According to DFT-PBEsol, a (010)-oriented film of RuWO₄ (film thickness ca. 14 Å, Miller indices {110} referred to the underlying tetragonal lattice) has a work function Φ of 5.30 eV. According to DFT-PBEsol, the (010) surface of CdP4 (space group P21/c) (10.2 Å film) (remark: doubtful: the cells may differ in a second way, such as a distortion that only some of them made, so their differences needn't come from the stated change) has a VBM depth below vacuum of 4.64 eV. At the SCAN level, an ultrathin sheet of orthorhombic germanium monoselenide (layer count 4) shows an EA of 3.77 eV. As measured, GeSe (Pnma) has an electron affinity of 4.27 eV (ionisation energy less the band gap). According to DFT-PBEsol, a (110)-oriented surface of Al₂NiRu (space group P4/mmm, no. 123) (t_film = 6.3 Å) has a work function Φ of 4.85 eV. At the DFT-HSE06 level, the (010) surface of HfTiO4 (space group P21/m) (7.3 Å film) shows a theoretical direct band gap of 5.130 eV. According to PBE+D3(BJ), a neutral Mo-on-Ta antisite in TaMoS2Te2 (space group P-6m2) (24-atom cell) has an average nearest-neighbor outward relaxation at the defect site of -0.060 Å and a largest atomic shift in the host crystal of 0.064 Å. At the DFT-r2SCAN level, an ultrathin sheet of VBiP₂Br₂ (space group Pm, no. 6) (layer count 2) (remark: doubtful) shows a work function Φ of 5.88 eV. According to DFT-PBE, a (010)-oriented surface of ordered PtGe₀.₅Si₀.₅ (space group Pmc2₁, no. 26) (t_film = 18.3 Å) has a mean nearest-neighbor separation of 2.430 Å, a height difference between the highest and lowest nuclei in the film of 16.80 Å and a shortest interatomic distance of 2.342 Å. According to EAM (force field), a (100)-oriented surface of gold (Au) (space group I4/mmm, no. 139) (t_film = 5.1 Å) has a specific surface energy of 1.43 J/m2. In the lab, Au (Fm-3m) shows a mean surface energy of 1.37 J/m² (in ultra high vacuum or helium). At the PET-MAD-S 1.6 (machine-learned potential) level, a (11-20)-oriented surface of ZrSiC₂ (space group R3m, no. 160) (t_film = 8.2 Å) shows a specific surface energy of 1.30 J/m2. According to DFT-HSE06, the (111) surface of Cu2O (space group Pn-3m) (9.7 Å film) has a VBM depth below vacuum of 5.67 eV. When it is measured, the ionisation energy is 5.78 eV ((111) face, 90 K, 6 eV laser photoemission). At the PBE+D3(BJ) level, K2MgCl4 (space group I4/mmm) (remark: doubtful: it includes the strain energy of another functional's geometry) shows an E_form of -2.07 eV atom⁻¹. According to HSE03, a (10-10)-oriented surface of ordered Al₀.₅Ga₀.₅N (space group R-3m, no. 166) (t_film = 5.1 Å) has a VBM depth below vacuum of 4.15 eV. At the revPBE level, a (111)-oriented surface of cuprite-type silver(I) oxide (t_film = 5.4 Å) shows a theoretical band gap of 0.71 eV. As measured, bulk Ag2O (Pn-3m) has a band gap of 1.2 eV (300 K). At the BLYP level, an ultrathin sheet of Sn₃PbSr₂O₆ (remark: doubtful: the cell and its end members may not have kept one structure) shows a mixing enthalpy ΔH_mix with respect to PbSnO₂ and SrSnO₂ in the same 2D structure of -15.18 meV atom⁻¹. According to optB86b-vdW, a (100)-oriented film of manganese aluminum germanide (MnAlGe) (thickness of about 8 Å, with substitution of the outermost Mn by Cr) has a work function Φ of 4.65 eV. According to SCAN, ZrHfSi₂O₈ (space group I-4m2, no. 119) has a theoretical largest spacing between adjacent energy levels near the Fermi level of 5.508 eV and a theoretical highest occupied to lowest unoccupied eigenvalue gap of 5.508 eV. At the AM05 level, a (100)-oriented film of CoRh (film thickness ca. 8 Å, {0001} surface in the underlying hexagonal setting) shows a magnetic moment of 1.20 μ_B/atom. At the PET-MAD-S 1.6+D3(BJ) (machine-learned potential) level, a (11-20)-oriented surface of 4H-zinc sulphide (t_film = 9.5 Å) shows a specific surface energy of 0.68 J/m2. According to DFT-r2SCAN, L12 Au₃Ag (space group Pm-3m, no. 221) has a density of states within about 0.4 eV of the Fermi energy of 0.271 states/eV per atom. According to vdW-DF-cx, indium monotelluride (InTe) (space group R3m, no. 160) (remark: doubtful: the gap is so narrow that the bands may be inverted) has a hole effective mass (harmonic mean over directions) of 0.070 m₀. When InTe (tetragonal, I4/mcm) is measured, the hole mass is 0.26 m_e. According to DFT-PBEsol, Sn₂NiCo₂S₂ (space group C2/m, no. 12) has a density of states within about 0.4 eV of the Fermi energy of 0.665 states/eV per atom, a spin polarisation near the Fermi level of 0.23 %, a largest single-site spin moment (m_max) of 0.064 μB and an enthalpy of mixing ΔH_mix from the R-3m end members Ni₃Sn₂S₂ and Co₃Sn₂S₂ of 16.25 meV atom⁻¹. According to vdW-DF-C09, an ultrathin sheet of NbScS₂Se₂ (space group C2/m, no. 12) (layer count 2) has a density of states within about 0.2 eV of the Fermi energy of 0.176 states/eV per atom. At the DFT-PBE level, a (11-20)-oriented surface of ordered NaCl₀.₅Br₀.₅ (space group R-3m, no. 166) (t_film = 15.9 Å) shows an EA of 1.88 eV.